First-principles data

MgTaIrZn (space group F-43m); r2SCAN meta-GGA; mean atomic volume: 16 Å^3/atom
AgAuSe2 (space group C2/m); r2SCAN meta-GGA; mean atomic volume: 23 Å^3/atom
LaCo3 (space group Pmmn); r2SCAN meta-GGA; mean atomic volume: 18 Å^3/atom
InCr4Se8 (space group F-43m); r2SCAN meta-GGA; mean atomic volume: 23 Å^3/atom
V3Cr2Ga2 (space group C2/m); r2SCAN meta-GGA; mean atomic volume: 14 Å^3/atom
Sr2Pd3Ga (space group P63/mmc); r2SCAN meta-GGA; mean atomic volume: 21 Å^3/atom
VMnFe4Si2 (space group R-3m); r2SCAN meta-GGA; mean atomic volume: 11 Å^3/atom
CaSn5Se6 (space group C2/m); r²SCAN+rVV10; mean atomic volume: 27 Å^3/atom
La3Pt2Sn7 (space group Cmmm); r2SCAN meta-GGA; mean atomic volume: 26 Å^3/atom
La4CoTe2 (space group I4/mmm); r²SCAN+rVV10; mean atomic volume: 30 Å^3/atom
Rb4CePu3S8 (space group R-3m); r²SCAN+rVV10; mean atomic volume: 29 Å^3/atom
LaNi3PtB (space group P6/mmm); r2SCAN meta-GGA; mean atomic volume: 14 Å^3/atom
NbMnCoRu (space group F-43m); r2SCAN meta-GGA; mean atomic volume: 14 Å^3/atom
KIn5Te8 (space group C2/m); r²SCAN+rVV10; mean atomic volume: 34 Å^3/atom
CaScAgIn (space group F-43m); r2SCAN meta-GGA; mean atomic volume: 24 Å^3/atom
dilithium tetrachlorocuprate (space group C2/m); r2SCAN meta-GGA; mean atomic volume: 19 Å^3/atom
Zr4InBiN2 (space group P-6m2); r2SCAN meta-GGA; mean atomic volume: 18 Å^3/atom
Y5Pd2Sn (space group I4/mcm); r2SCAN meta-GGA; mean atomic volume: 26 Å^3/atom
C12H12BiCl3N2 (space group P-1); r²SCAN+rVV10; mean atomic volume: 12 Å^3/atom
Mg2HgGe (space group Fm-3m); r2SCAN meta-GGA; mean atomic volume: 20 Å^3/atom
YCr2O6 (space group P-31m); r²SCAN+U; mean atomic volume: 11 Å^3/atom
NbPd9Au2 (space group P4/mmm); r2SCAN meta-GGA; mean atomic volume: 15 Å^3/atom
VIrPt2 (space group P4/mmm); r2SCAN meta-GGA; mean atomic volume: 14 Å^3/atom
C12H13NO4 (space group P-1); r²SCAN+rVV10; mean atomic volume: 9 Å^3/atom
C6H3Ag2ClO4S (space group P21/c); r²SCAN+rVV10; mean atomic volume: 12 Å^3/atom; vs experiment: volume = 12.55 Å³/atom (295 K, diffraction)
Y2NpPuO8 (space group Pmmm); r2SCAN meta-GGA; mean atomic volume: 13 Å^3/atom
Mg7Ga2Al2 (space group P-1); r2SCAN meta-GGA; mean atomic volume: 21 Å^3/atom
Hf3Fe2Cu (space group P4/mmm); r2SCAN meta-GGA; mean atomic volume: 16 Å^3/atom
NH4VO2(SO4)·3H2O (space group P21); r²SCAN+rVV10; mean atomic volume: 9 Å^3/atom
CaYAsS (space group R3m); r2SCAN meta-GGA; mean atomic volume: 24 Å^3/atom
strontium selenite (space group P21/c); r2SCAN meta-GGA; mean atomic volume: 16 Å^3/atom; vs experiment: SrSeO3 (P21/m): volume = 15.29 Å³/atom (295 K, diffraction)
CaMg2SbN (space group P4/mmm); r2SCAN meta-GGA; mean atomic volume: 19 Å^3/atom